* Rb2CaCl2I2 [I4/mmm]: PET-MAD-S 1.6 (machine-learned potential) average volume per atom 38.4 Å³/atom
* rhombohedral C12H12CrO6 [R3, No. 146]: r²SCAN+D3(BJ) average volume per atom 9.6 Å³/atom; vs experimental value: volume = 10.30 Å³/atom (293 K, diffraction)
* tetragonal intermetallic Ta3TiCr2Pt2 [I4mm, No. 107]: MACE-MPA-0 (machine-learned potential) average volume per atom 15.6 Å³/atom
* Ta2NbGe2 [P4/mbm]: DFT (PBEsol) average volume per atom 16.3 Å³/atom